Calculated properties

We ran r2SCAN on KCdBiCl6 (space group P312) and found that its density is 3.356 g/cm³, its mean distance to the nearest neighbour is 2.711 Å, its lattice constant a is 6.960 Å, its lattice constant c is 6.760 Å and its mean distance from the K site to its 6 nearest neighbours is 3.159 Å.
We ran rVV10 on Sc2GeSb2Te7 (space group P-3m1) (+2% biaxial strain parallel to (0001)) (remark: without LO-TO splitting) and found that its highest zone-center phonon is 209 cm⁻¹.
We ran PBEsol on Ca8SeSTe6 (space group Pmm2) and found that its formation energy is -1.6 eV per atom.
When Bi4Sb2S3 (space group P-3m1) (+0.75% biaxial strain parallel to (0001)) is calculated with rVV10, the volume is 30 Å³ per atom.
When Mg5CdZn4Sn2 intermetallic (space group I4/mmm) (+2.4% (001) biaxial strain, out-of-plane dimension fixed) is calculated with r²SCAN+D3(BJ), the computed band gap is 0.0 eV.
When ordered Sc0.5Al0.5N (space group Pmc2_1) is calculated with PBEsol, the lowest optical phonon at the zone centre (negative if imaginary) is 123.0 cm⁻¹, the mean lattice thermal conductivity at 300 K is 36.07 W/(m K) and the mean lattice thermal conductivity at 300 K with a single isotope of each element is 36.07 W/(m K).
We ran r²SCAN+SOC on PdCu4 intermetallic (space group I4/m) and found that its volume is 12 Å³ per atom. In the lab, PdCu4 (P42/m) shows a volume of 12.44 Å³/atom (diffraction).
When NbMo5PtAl intermetallic (space group Pmm2) is calculated with r2SCAN, the density of states within about 0.2 eV of the Fermi level is 0.850 states/eV per atom.
We ran BEEF-vdW on HfSnPtSeS5 (space group P1) and found that its volume is 25 Å³ per atom.
We ran mBEEF on the calcium cobalt tin germanide CaCo3SnGe (space group P-6m2) (in the CaRh3SnGe lattice) (remark: doubtful) and found that its spin polarisation near the Fermi level is -21.42 %.
When ordered Sc0.25Al0.75N (space group Amm2) is calculated with LAK, the volume is 12 Å³ per atom.
We ran r2SCAN on the copper indium tungsten oxide CuInW2O8 (space group C2/c) and found that its formation energy is -2.0 eV per atom.